| crystal | symmetry | system | method | result | expt. |
|---|---|---|---|---|---|
| FeVSb | F-43m | 2.5 GPa | PBEsol+SOC | calculated Eg (direct) 0.966 eV | - |
| PbGeSTe | Cm | - | r2SCANh | calculated Eg (direct) 0.982 eV | - |
| YClBr2 | C2/m | - | rVV10 | calculated Eg (direct) 3.542 eV | - |
| AuCa2O2Br | R-3m | - | DD-RSH-CAM | calculated Eg (direct) 5.050 eV | - |
| aluminum monosulfide (AlS) | P6_3/mmc | constrained to the GaS lattice | MGGAC | calculated Eg (direct) 3.095 eV | - |
| zinc blende beryllium sulfide | F-43m | biaxial ε∥ = -2%, (110) plane | HSE06 | calculated Eg (direct) 6.663 eV | - |
| BiSc2KO6 | R3 | 8 GPa | r2SCAN+rVV10 | calculated Eg (direct) 1.719 eV | - |
| titanium orthosilicate (TiSiO4) | Pnc2 | - | HSE06 | calculated Eg (direct) 4.442 eV | - |
| Cu2TeI6 | R-3 | - | optB88-vdW | calculated Eg (direct) 0.799 eV | - |
| TaCu3S2Te2 | Cmm2 | uniaxial strain ∥ [010]: +3% | HSE06 | calculated Eg (direct) 2.599 eV | - |
| H4SnNI3 | R3 | - | sX-LDA | calculated Eg (direct) 1.495 eV; harmonic mean of the directional hole effective masses 0.192 mₑ | - |
| Zn2Pb3Te5 | I-4m2 | - | B1WC | calculated Eg (direct) 1.313 eV | - |
| cesium niobate (CsNbO3) | P4mm | constrained to the TlNbO3 lattice | MS2 | calculated Eg (direct) 3.021 eV | - |
| AlB2N3 | Imm2 | - | GW (G0W0 from r2SCAN) | calculated Eg (direct) 4.997 eV | - |
| MgSr2Sb2 | Cmc2_1 | uniaxial strain ∥ [001]: -2.4% | HSE06 | calculated Eg (direct) 1.537 eV; ΔE vs. the undeformed cell 1.607 meV/atom; σ (uniaxial, tension positive) -0.606 GPa | - |
| BeCdZn2S4 | R3m | +3% biaxial strain in the (0001) plane, other dimensions held | HSE06 | calculated Eg (direct) 2.840 eV | - |
| cubic Na3SbSe4 | I-43m | - | PBEsol | calculated Eg (direct) 0.859 eV | - |
| Mg3ZnO4 | P-43m | - | LDA | calculated Eg (direct) 2.745 eV | - |
| ordered In0.2Ga0.2Al0.6P | Imm2 | biaxial ε∥ = -0.5%, (001) plane | HISS | calculated Eg (direct) 2.633 eV | - |
| germanium disulfide (GeS2) | Pnnm | constrained to the PbS2 lattice | PBEsol | calculated Eg (direct) 0.509 eV | - |
| ZnBeSeTe | R3m | under uniaxial strain of +4.5% in the [1-100] direction, other dimensions fixed | HSE06 | calculated Eg (direct) 2.107 eV | - |
| KBrI2 | P6_3/mmc | - | LDA | calculated Eg (direct) 1.581 eV | - |
| cadmium hafnate (CdHfO3) | R-3 | biaxial ε∥ = +2.4%, (10-10) plane | r2SCAN | calculated Eg (direct) 3.489 eV | - |
| B2Al4Sb5As | P3m1 | - | HSE06 | calculated Eg (direct) 0.408 eV; harmonic mean of the directional hole effective masses 0.196 mₑ; polycrystalline shear modulus in the Voigt-Reuss-Hill approximation 42.43 GPa; Young's modulus (Voigt–Reuss–Hill average) 105.3 GPa; elastic stiffness c11 123.5 GPa; elastic stiffness c12 34.02 GPa | - |
| Mg4CsPAs2 | P4/mmm | - | r2SCAN | calculated Eg (direct) 1.744 eV | - |
| PbSiS2Se2 | C2 | - | WC | calculated Eg (direct) 0.670 eV | - |
| Zn3YSb3 | P6_3/mmc | - | MN12-SX | calculated Eg (direct) 0.606 eV | - |
| 2H-tungsten diselenide | - | - | LDA+SOC | calculated Eg (direct) 1.252 eV | smallest direct gap = 1.69 eV (as the energy of the A exciton, extrapolated to 0 K, by reflectance contrast spectroscopy, on a flake 20 nm thick) |
| ordered AlP0.4As0.4Sb0.2 | R3m | - | HSE06 | calculated Eg (direct) 1.459 eV | - |
| ZnHgS2 | P3m1 | - | HSE06 | calculated Eg (direct) 1.253 eV | - |
| Ga3CuP2Se2 | P-4m2 | - | HSE06 | calculated Eg (direct) 1.588 eV; harmonic mean of the directional hole effective masses 0.319 mₑ | - |
| GaBa2SbO6 | Fm-3m | - | LDA | calculated Eg (direct) 0.358 eV | - |